DFT results

At the GGA-PBE level, YFe$_3$ (R$\bar{3}$m) shows a spin moment of yttrium of 0.29 μ_B and a spin moment of iron of 2.21 μ_B. When it is measured, the ordered moment is 1.77 μB (polycrystal, for Fe, 2 K, mean over Fe sites).